Q: What does r2SCAN give for CaCu2Zn3 (space group P6/mmm)?
A: The second-order elastic constant C11 is 126 GPa, the second-order elastic constant C12 is 52.4 GPa, the second-order elastic constant C13 is 64.2 GPa, the second-order elastic constant C33 is 161 GPa and the second-order elastic constant C44 is 41.7 GPa.

Task: estimate the r2SCAN result for cesium dinitramide (space group Pca2_1).
Answer: theoretical direct band gap 3.39 eV

Q: What does r2SCAN shifted to the HSE06 gap give for GdYO2Te (space group I4mm)?
A: The ordinary index no at 589 nm (E ⊥ c) is 2.85 and the nc(589 nm) is 2.49.

Task: estimate the HSE06 result for niobium tetratelluride (space group P4/mcc).
Answer: theoretical band gap in the presence of spin-orbit coupling 0.00 eV
As measured, NbTe4 (P4/mcc) has a band gap of 0 eV (metallic, no gap).

Q: What does r2SCAN give for scandium fluoride (space group P6/mmm)?
A: The mean Sc Bader volume is 8.2 Å3 and the mean F Bader volume is 16.5 Å3.

Task: estimate the r2SCAN result for Sn10PtPd4 (space group R-3m).
Answer: unscreened Drude plasma frequency ħω_p 5.95 eV, smallest principal Drude plasma energy ħω_p 5.59 eV, lowest bulk plasmon energy 13.35 eV, −Re(ε)/Im(ε) at a wavelength of 633 nm 0.14, solar energy absorption of an opaque layer 34 % and visible light transmittance of a 10 nm film 16 %

Q: What does r2SCAN give for GePN3 (space group P21)?
A: The conduction-band density-of-states effective mass is 0.58 m0, the effective density of states for electrons at T = 300 K is 1.1e+19 per cm³, the energy separation to the next conduction band is 0.62 eV, the mh* is 2.5 m0, the hole density-of-states effective mass is 5.6 m0 and the effective density of states in the valence band at 300 K is 3.3e+20 per cm³.

Task: estimate the r2SCAN+U result for NiSO4·H2O (space group C2/c).
Answer: bandgap pressure coefficient αP 46.0 meV/GPa, theoretical slope of Eg versus the natural logarithm of volume -2.91 eV, theoretical logarithmic volume derivative of the minimum direct bandgap -3.30 eV, volume dependence of the magnetic moment, ∂ln m/∂ln V 0.00 and modulus of hydrostatic compression 63.3 GPa
Measurements on NiSO4·H2O (C2/c) find a bulk modulus of 63.4 GPa (single crystal, single-crystal XRD in a diamond-anvil cell to 2.3 GPa).

Q: What does HSE06 give for Pu2LaK3Se6 (space group C2/m)?
A: The theoretical Eg is 2.56 eV.

Task: estimate the r2SCAN result for Ti2VFe3 (space group P4/mmm).
Answer: ε2^inter(3 eV) 20 and ε2^inter(5 eV) 9.3

Q: What does r2SCAN give for Mg8RhAu2 (space group C2/m)?
A: The R at λ = 450 nm is 70 %, the R at λ = 550 nm is 65 %, the R at λ = 633 nm is 63 % and the R at λ = 650 nm is 64 %.

Q: What does r2SCAN+U give for double perovskite TiMnLa2O6?
A: The conduction-band density-of-states effective mass is 5.2 m0, the effective density of states for electrons at T = 300 K is 2.9e+20 per cm³, the CB1–CB2 separation within the CBM spin channel is 0.00 eV, the mh* is 11 m0, the hole density-of-states effective mass is 10 m0 and the effective density of states in the valence band at 300 K is 7.9e+20 per cm³.

Task: estimate the r2SCAN result for Y2Hf2Sn2N (space group I4/mmm) (remark: metallic, and in good metals electrons carry most of the heat).
Answer: ratio of bulk modulus to shear modulus 1.97, vl 4.55 km s⁻¹, transverse elastic wave velocity vt 2.50 km s⁻¹, mean acoustic wave velocity 2.79 km s⁻¹, Debye temperature 296 K and κ_min 0.68 W/mK

Q: What does r2SCAN give for Pt6Y2B (space group Fm-3m) (remark: elastically unstable)?
A: The theoretical density is 15.3 g/cc.

Q: What does HSE06 give for CdNa6Br2Cl6 (space group Fm-3m)?
A: The theoretical Eg is 5.57 eV.

Q: What does r2SCAN+rVV10 give for SnBi2Se4 (space group R-3m)?
A: The E_hull is 10 meV atom⁻¹, the cohesive energy is 3.21 eV per atom, the theoretical density is 7.11 g/cc and the E_form (SOC) is -0.367 eV per atom.

Task: estimate the r2SCAN result for Rh3ZrMg2 (space group P-3m1).
Answer: dNN(Mg–Rh) 2.67 Å and dNN(Zr–Rh) 2.71 Å

Q: What does r2SCAN give for the 121Sb Mössbauer spectrum of CaCuSbSe3 (space group P21/m)?
A: The Sb Mössbauer isomer shift with respect to InSb is -8.34 mm/s, the Sb quadrupole coupling constant is 2.87 mm/s, the zz component of the Sb electric-field-gradient tensor in its principal axis system is -6.55 ×10²¹ V/m² and the asymmetry parameter of the electric field gradient at Sb is 0.35.

Q: What does r2SCAN give for Pd3Ni (space group Cmcm)?
A: The theoretical density is 11.1 g/cc.

Q: What does r2SCAN give for Zr4In2CO (space group P-3m1)?
A: The real part of the dielectric constant at a wavelength of 633 nm is 1.1 and the imaginary part of the dielectric function at 633 nm is 17.

Task: estimate the r2SCAN+U shifted to the HSE06 gap result for Mn3Sn(PO4)6 (space group P1).
Answer: theoretical absorption onset relative to the band gap 0.02 eV, direct absorption edge (α = 10 μm⁻¹) 0.84 eV, direct absorption coefficient at 589 nm 7.7 per μm and ideal solar cell efficiency for a 0.5 μm thick absorber with direct absorption only 24.7 %

Task: estimate the r2SCAN result for PtPd14Mg (space group P4/mmm).
Answer: dNN(Mg–Pd) 2.76 Å, smallest palladium–palladium separation d_min 2.76 Å and dNN(Pd–Pt) 2.76 Å

Task: estimate the r2SCAN result for Bi3BS6 (space group Cmc2_1).
Answer: dNN(B–S) 1.92 Å and dNN(Bi–S) 2.68 Å

Q: What does r2SCAN give for Au3AgMg6 (space group P2_1/m)?
A: The electronic DOS at the Fermi energy is 0.29 per eV per atom.